Simulation summary

In experiments on V3Ge (Pm-3n), a = 4.77 Å (A15). A15 V3Ge (space group Pm-3n) was studied in r²SCAN+D4, where its lattice constant a equals 4.725 Å.
In the lab, LaV2Al20 (Fd-3m) shows a = 14.622 Å (diffraction). LaV$_2$Al$_{20}$ (space group Fd$\bar{3}$m) was studied in r²SCAN, where its lattice constant a equals 14.488 Å.
When TiSi2 (Fddd) is measured, a = 4.8, b = 8.27, c = 8.55 Å (quoted from Rosenkranz and Frommeyer, on the paper's own axes). Within optB88-vdW, C54 TiSi$_2$ (space group Fddd) is found to have a lattice constant a of 4.830 Å, a lattice constant b of 8.339 Å and a lattice constant c of 8.558 Å.
As measured, CrO2 (P42/mnm) has a = 4.41 Å. Within HSEsol, rutile-type CrO$_2$ is found to have a lattice constant a of 4.336 Å and a lattice constant c of 2.898 Å.
Within vdW-DF2, HfAu3 (space group Pmmn) is found to have a lattice constant a of 4.997 Å, a lattice constant b of 6.388 Å and a lattice constant c of 5.096 Å.
As measured, CuInS2 (I-42d) has a = 5.523, c = 11.125 Å (single crystal, powder X-ray diffraction). chalcopyrite CuInS$_2$ was studied in BLYP, where its lattice constant a equals 5.699 Å and its lattice constant c equals 11.470 Å.
Experimentally, Sc5Pb3 (P63/mcm) has a = 8.467, c = 6.158 Å (diffraction). Sc$_5$Pb$_3$ (space group P6$_3$/mcm) was studied in PBE+D3, where its lattice constant a equals 8.455 Å and its lattice constant c equals 6.085 Å.
As measured, TbPO4 (I41/amd) has a = 6.942, c = 6.064 Å (diffraction). Within GGA-PBE, TbPO4 (space group I41/amd) is found to have a lattice constant a of 7.005 Å and a lattice constant c of 6.081 Å.
NaYbP2S6 (space group P-1) was studied in PBE+D3, where its lattice constant a equals 6.794 Å, its lattice constant b equals 7.019 Å, its lattice constant c equals 9.006 Å, its cell angle α equals 87.91 degrees, its cell angle β equals 87.19 degrees and its cell angle γ equals 89.08 degrees.
In experiments on KVO3 (Pbcm), a = 5.176, b = 10.794, c = 5.68 Å (diffraction, on the paper's own axes). KVO$_3$ (space group Pbcm) was studied in PBE+U, where its lattice constant a equals 5.374 Å, its lattice constant b equals 10.901 Å and its lattice constant c equals 5.742 Å.
KZn4(BO3)3 (space group P2/c) was studied in LAK, where its lattice constant a equals 6.961 Å, its lattice constant b equals 5.026 Å, its lattice constant c equals 12.574 Å and its cell angle β equals 93.22 degrees.
When Tl2O3 (Ia-3) is measured, a = 10.59 Å (D5_3 (bixbyite type), diffraction). Tl$_2$O$_3$ (space group Ia$\bar{3}$) was studied in BLYP, where its lattice constant a equals 10.923 Å.
In the lab, Dy (P63/mmc) shows a = 3.591, c = 5.65 Å (hcp (α), 297 K). Within LAK, hcp Dy is found to have a lattice constant a of 3.654 Å and a lattice constant c of 5.906 Å.
Experiment gives Cs3Bi2Br9 (P-3m1) a = 7.969, c = 9.858 Å (trigonal (I), 300 K, powder XRD). Cs$_3$Bi$_2$Br$_9$ perovskite was studied in LAK, where its lattice constant a equals 8.010 Å and its lattice constant c equals 9.965 Å.
In experiments on K3B6O10Cl (R3m), a = 10.075, c = 8.864 Å (296 K, diffraction). Within MS2, K$_3$B$_6$O$_{10}$Cl (space group R3m) is found to have a lattice constant a of 10.056 Å and a lattice constant c of 8.881 Å.
Within BLYP, K3SmAs2S8 (space group C2/c) is found to have a lattice constant a of 10.793 Å, a lattice constant b of 20.218 Å, a lattice constant c of 9.347 Å and a cell angle β of 118.25 degrees.
Experimentally, YRh (Pm-3m) has a = 3.41 Å (CsCl type, 298 K). Within r²SCAN, CsCl-type YRh is found to have a lattice constant a of 3.417 Å.
Within GGA-PBEsol, LuNi (space group Pnma) is found to have a lattice constant a of 6.821 Å, a lattice constant b of 4.006 Å and a lattice constant c of 5.255 Å.
As measured, Cr2N (P-31m) has a = 4.81 Å (hexagonal). Cr2N (space group P-31m) was studied in PBE+U, where its lattice constant a equals 5.148 Å and its lattice constant c equals 4.789 Å.
In experiments on TlSe (I4/mcm), a = 8.04, c = 7.01 Å (TlSe type). Within vdW-DF3-opt2, tetragonal TlSe (space group I4/mcm) is found to have a lattice constant a of 8.024 Å and a lattice constant c of 7.058 Å.
As measured, K2S (Fm-3m) has a = 7.39 Å (fluorite, X-ray diffraction). Within r²SCAN-L, antifluorite K$_2$S is found to have a lattice constant a of 7.359 Å.
When ScCo2 (Fd-3m) is measured, a = 6.921 Å (C15 Cu2Mg type). ScCo2 (space group Fd-3m) was studied in AM05, where its lattice constant a equals 6.734 Å.
In the lab, ZrIrSn (P-62c) shows a = 7.321, c = 7.322 Å (single crystal, single-crystal X-ray diffraction). ZrIrSn (space group P-62c) was studied in LAK, where its lattice constant a equals 7.417 Å and its lattice constant c equals 7.503 Å.
In the lab, Fe3Sn2 (R-3m) shows a = 5.344, c = 19.845 Å (rhombohedral). Within r²SCAN+D4, kagome Fe$_3$Sn$_2$ is found to have a lattice constant a of 5.316 Å and a lattice constant c of 19.868 Å.